Fe1 Ni3 in P6_3/mmc, No. 194 was studied in r2SCAN, where its magnetization M equals 1.31 Bohr magnetons per atom. In the lab, Fe1 Ni3 (Pm-3m) shows a saturation moment per atom of 1.183 μB (magnetic induction). Ag1 I4 Mn1 Rb1 in I-4, No. 82 was studied in r2SCAN+U, where its largest atom-resolved magnetic moment equals 4.53 Bohr magnetons, its μ0M equals 0.00 T and its ferromagnetic stabilization energy relative to the lowest competing magnetic order equals -1 meV per magnetic atom. Os1 Si3 Th2 in P6/mmm, No. 191 was studied in r2SCAN, where its mean atomic volume equals 20.7 Å^3/atom. Within r2SCAN, Ni1 O3 V1 in P-1, No. 2 is found to have a μ0M of 0.00 T and a ferromagnetic stabilization energy relative to the lowest competing magnetic order of -42.3 meV per magnetic atom. Within r2SCAN, TmTa3O6 in R32 (remark: 4f moments left out) is found to have a magnetization M of 0.00 Bohr magnetons per atom. Ga1 N4 P1 Sn1 in I-4, No. 82 was studied in r2SCAN, where its mean atomic volume equals 12.5 Å^3/atom. Within PBE, La3Lu5O12 in Pm is found to have a calculated Eg^dir of 4.27 eV. Within HSE06, Cs5 Ga3 S10 Sc2 in C2/c, No. 15 is found to have a magnetization M of 0.00 Bohr magnetons per atom.